Calculated properties

## tetragonal BaZnAl4Si2 (space group P4/mmm, tetragonal)
GGA-PBEsol results
modulus of rigidity: 30 GPa
Young's modulus E: 76 GPa

## orthorhombic palladium disulfide (space group Pbca, orthorhombic)
HSE06 with spin-orbit coupling results
theoretical electronic band gap: 1.22 eV

## LiCaLuMg3N4 (space group P1)
r²SCAN results
formation energy from the elements: -1.08 eV atom⁻¹

## triclinic SrYMgTaO6 (space group P-1, triclinic)
a hybrid's calculation of manganese's light (HSE06 ΔSCF on r²SCAN+U's structure, scaled to measurement) results
luminescence energy of divalent manganese: 1.6 eV

## CoNiAl2 (space group Fm-3m), (110) surface
r²SCAN results
surface energy γ: 2.06 J m-2

## orthorhombic Cs2AgCrTe4 (space group Fddd, orthorhombic), (0 1 2)-oriented surface
r²SCAN+rVV10 results
remark: perhaps lowered by a distortion
surface energy γ: 0.24 J m-2

## YMoN2 (space group Pnma), (111) surface
r²SCAN results
surface energy γ: 2.10 J m-2

## monoclinic Sn3Ta5O15 (space group Cm, monoclinic)
r²SCAN results
magnetic moment: 0.00 μB per atom

## tetragonal BaSr2TiO5 (space group P4/ncc, tetragonal)
r²SCAN+U results
mean atomic volume: 15.9 Å³ per atom

## HgCd3TeS3 (space group Cm)
G0W0 with spin-orbit coupling results
theoretical electronic band gap: 1.44 eV

## cubic Sc6Al2N (space group Fm-3m, cubic), (1 1 1)-oriented surface
r²SCAN results
remark: on (111), with the saddle 0.15 eV below the gas
activation barrier E_a for dissociative adsorption of H2(g) calculated with the r2SCAN functional: 0 eV

## CaSn4Te5 (space group C2/m)
r²SCAN results
theoretical density: 5.87 g/cm³
energy above the convex hull of competing phases: 21 meV atom⁻¹
cohesive energy of the solid: 3.21 eV atom⁻¹

## A15 Zr3Sn (space group Pm-3n)
r²SCAN results
modulus of rigidity: 48 GPa
Young's modulus E: 126 GPa

## rhombohedral YCuZr2O6 (space group R-3m, rhombohedral)
r²SCAN results
mean atomic volume: 12.9 Å³ per atom

## orthorhombic NdNiGe (space group Pnma, orthorhombic), (1 0 1)-oriented surface
RPBE results
RPBE ΔE_ads(*C): 2.61 eV

## rhombohedral Ba5Ru2O9I2 (space group R-3m, rhombohedral)
r²SCAN+rVV10 results
site magnetic moment (max.): 1.39 μ_B
magnetisation μ_0M: 0.00 T
min(E_non-FM) − E_FM: -82 meV per magnetic atom

## triclinic K8Sr8PbSn7HCl38F (space group P1, triclinic)
r²SCAN+rVV10 results
formation energy from the elements: -2.13 eV atom⁻¹

## hexagonal Li2HfN2 (space group P6_3/mmc, hexagonal)
GGA-PBEsol results
modulus of rigidity: 62 GPa
Young's modulus E: 161 GPa

## orthorhombic LiMg4GaO6 (space group Cmmm, orthorhombic)
r²SCAN+rVV10 results
magnetic moment: 0.00 μB per atom

## cubic TiGa3 (space group Pm-3m, cubic)
r²SCAN results
energy above the convex hull of competing phases: 72 meV atom⁻¹
total DOS at the Fermi energy: 0.56 per eV per atom

## K2V2O5 (space group Pbam)
r²SCAN results
remark: the magnetic order is undecided
site magnetic moment (max.): 0.71 μ_B
magnetisation μ_0M: 0.17 T
magnitude of the spin polarisation of the Fermi-level density of states: 100 %
min(E_non-FM) − E_FM: 2 meV per magnetic atom

## tetragonal Nb2SiCAs2 (space group P-4m2, tetragonal)
r²SCAN results
formation energy from the elements: -0.18 eV atom⁻¹

## monoclinic Ba8Sr7Y9Al8O39N (space group Pm, monoclinic)
PBE0 results
mean atomic volume: 14.1 Å³ per atom

## Li6LuN3 (space group R-3m)
HSE results
theoretical minimum direct band gap: 1.54 eV
theoretical band gap with SOC: 1.49 eV
theoretical density: 3.91 g/cm³
energy above the convex hull of competing phases: 75 meV atom⁻¹

## monoclinic barium orthothiosilicate (space group P2_1/m, monoclinic)
r²SCAN+rVV10, without spin-orbit coupling, over all directions results
m_e*: 1.01 m_0

## tetragonal K2NiWO2(PO4)2 (space group P4_12_12, tetragonal)
r²SCAN+U results
remark: the magnetic order is undecided
magnetic moment: 0.12 μB per atom

## orthorhombic boron nitride (space group Fmm2, orthorhombic)
r²SCAN+D4 results
formation energy from the elements: -1.40 eV atom⁻¹
lab value: BN (phase not stated): formation enthalpy = -254.4 kJ/mol (298 K)

## cubic La3Cu3Sb4 (space group I-43d, cubic), (3 1 0)-oriented surface
r²SCAN results
remark: may be polar
surface energy γ: 1.04 J m-2

## hexagonal Mg2Ti3N2 (space group P6_3/mmc, hexagonal)
r²SCAN results
highest zone-centre vibrational wavenumber excluding the longitudinal-optical (LO) shift: 568 cm-1

## tetragonal MnCoNiGe (space group P4_2/mmc, tetragonal)
r²SCAN results
mean atomic volume: 11.9 Å³ per atom

## orthorhombic CaY3ZnInSe8 (space group Pmc2_1, orthorhombic), (0 1 1)-oriented surface
r²SCAN+rVV10 results
surface energy γ: 0.68 J m-2

## triclinic Ag20Ge10OS20 (space group P-1, triclinic), interstitial hydrogen
the study of a defect (r²SCAN, against HSE06's band edges) results
defect formation energy E_f (E_F at midgap, most favorable chemical potentials): 1.24 eV